Q: What does HSE give for ZnCd$_4$STe$_4$ (space group #160)?
A: The calculated band gap is 1.14 eV.

Q: What does HSE give for AgV$_5$ (space group #10)?
A: The calculated band gap is 0.00 eV.

Task: estimate the HISS result for CuCdBa$_2$ (space group #160).
Answer: calculated band gap 0.00 eV

Q: What does revM11 give for In$_2$ScYN$_4$ (space group #123)?
A: The calculated band gap is 5.71 eV.

Q: What does HSE give for tin diselenide (space group #43)?
A: The calculated band gap is 1.99 eV.
In experiments on SnSe2 (P-3m1), the band gap is 1.0 eV.

Q: What does HISS+SOC give for Cu$_4$PtBa (space group #187)?
A: The calculated band gap is 0.00 eV.

Task: estimate the HSE06+D3(BJ) result for ordered Hf$_3$Te$_{0.5}$Se$_{1.5}$ (space group #38) (+1.5% (001) biaxial strain).
Answer: calculated band gap 0.00 eV

Task: estimate the HSE result for Al$_3$GaSb$_2$Bi$_2$ (space group #42) (-3% uniaxial deformation along [010], cell otherwise fixed).
Answer: calculated band gap 0.75 eV

Q: What does HSE give for PbSnAu$_2$Ag$_2$O$_4$ (space group #5) (-1% (001) biaxial strain)?
A: The calculated band gap is 1.45 eV.

Task: estimate the HSE result for AuTi$_2$H$_2$ (space group #139).
Answer: calculated band gap 0.00 eV

Q: What does HSE12 give for Ga$_7$Hg (space group #225)?
A: The calculated band gap is 0.00 eV.

Task: estimate the HSE result for Lu$_4$SrBa$_2$O$_9$ (space group #146).
Answer: calculated band gap 5.08 eV

Q: What does HSE give for In3Al2N2P3 (space group R3m) (+2.4% uniaxial strain along [1-100])?
A: The calculated band gap is 0.00 eV.

Task: estimate the HSE result for CaRbAt$_3$ (space group #194).
Answer: calculated band gap 3.30 eV

Task: estimate the HSE result for stannite copper cadmium germanium selenide (space group #121) (under uniaxial strain of +1.6% in the [100] direction).
Answer: calculated band gap 0.84 eV
When unstrained Cu2CdGeSe4 (tetragonal stannite, I-42m) is measured, the band gap is 1.2 eV (single crystal, 300 K, optical absorption).

Task: estimate the PBEsol+D3 result for B$_2$NP (space group #31).
Answer: calculated band gap 0.18 eV

Q: What does HSE03 give for AlB2-type MgB2 (space group P6/mmm)?
A: The calculated band gap is 0.00 eV.
In experiments on it, the band gap is 0 eV (a metal, no gap).

Q: What does HSE give for ZrBaAs$_2$O$_8$ (space group #147)?
A: The calculated band gap is 5.98 eV.

Task: estimate the GGA-PBEsol result for Rh$_2$Cr (space group #194) (+2% biaxial strain parallel to (11$\bar{2}$0), zero out-of-plane strain).
Answer: calculated band gap 0.00 eV

Task: estimate the PBEsol+DMFT result for VNb$_2$Zr$_2$N$_5$ (space group #156).
Answer: calculated band gap 0.00 eV

Task: estimate the HSE result for AgCu$_3$LuMg (space group #160).
Answer: calculated band gap 0.00 eV

Q: What does WC give for ScO2 (space group C2/m)?
A: The calculated band gap is 3.33 eV.

Task: estimate the r²SCAN0 result for scheelite-type CaMoO4 (space group I41/a) (+3% uniaxial strain along [110], other dimensions held).
Answer: calculated band gap 6.10 eV
Experimentally, unstrained CaMoO4 (I41/a) has a band gap of 4.76 eV (single crystal, optical absorption edge).

Task: estimate the r²SCAN result for Cd3Sn3Se2Te4 (space group C2/m) (on the lattice of Pb3Sn3Se2Te4).
Answer: calculated band gap 0.00 eV